TlGaAlP₃ (space group Imm2); DFT-PBE; density: 4.720 g/cm³; mean distance to the nearest neighbour: 2.432 Å; lattice constant a: 4.010 Å; lattice constant b: 4.019 Å; lattice constant c: 17.20 Å; mean distance from the Tl site to its 4 nearest neighbours: 2.598 Å
Pd4SiGe (space group P-6m2); DFT-PBEsol; formation energy: -0.5 eV per atom
AgV₃Co₂O₈ (space group P1̄); PBE+U; volume: 12 Å³ per atom
MnNbS4 (space group P-6m2); PBE+D3(BJ) (remark: not the ground state); volume: 17 Å³ per atom
WC-type NbN, [11̄00] axis strained by +3%, remaining dimensions unchanged; DFT-PBE; density of states within about 0.2 eV of the Fermi level: 0.115 states/eV per atom; energy relative to the unstrained cell: 16.67 meV/atom; uniaxial stress, positive in tension: 15.86 GPa
SnO, sheet, in-plane ε_xx = ε_yy = -1.6%; PBE+D3; lowest optical phonon at the zone centre (negative if imaginary): 87.66 cm⁻¹
AlN (space group F4̄3m); DFT-PBEsol; shear modulus (Hill average): 120.2 GPa; Young's modulus (Hill average): 300.5 GPa; elastic constant C11: 287.1 GPa; elastic constant C12: 157.7 GPa; elastic constant C44: 181.7 GPa [observed: AlN (P63mc): shear modulus = 127 GPa (ceramic), Young's modulus = 345 GPa (298 K)]
antiperovskite Ca₃SnO, +1.2% shear, axes [001] and [110]; DFT-PBE; calculated band gap: 0.0 eV
CoNiIn (space group P3m1); PET-OMat-S (machine-learned potential); elastic constant C11: 222.1 GPa; elastic constant C12: 109.9 GPa; elastic constant C13: 83.07 GPa; elastic constant C33: 241.6 GPa; elastic constant C44: 22.00 GPa
Ta₃BiN₄O₄ (space group Cm); DFT-r2SCAN; calculated smallest direct gap: 1.674 eV
Al2B2N3P (space group Cm); PET-MAD-S 1.6 (machine-learned potential); formation energy: -0.9 eV per atom
Ga₂Al₂AsP₃ (space group Fmm2), uniaxial strain ∥ [010]: +1%; PBEsol+D3(BJ); calculated smallest direct gap: 1.452 eV
Ga₃AlN₄ (space group P4̄3m); HSE06@PBE; calculated smallest direct gap: 3.642 eV [observed: Ga3AlN4 (alloy, P63mc): band gap = 3.95 eV (film, 106 nm, 300 K, spectroscopic ellipsometry)]
PbSi₇C₄Ge₄ (space group P3m1); DFT-PBEsol; volume: 15 Å³ per atom
CdGePb₂O₄ (space group I4mm); DFT-r2SCAN; calculated band gap: 0.7 eV
zinc-blende ZnTe; r²SCAN+D3(BJ); volume: 28 Å³ per atom [observed: volume = 28.22 Å³/atom (diffraction)]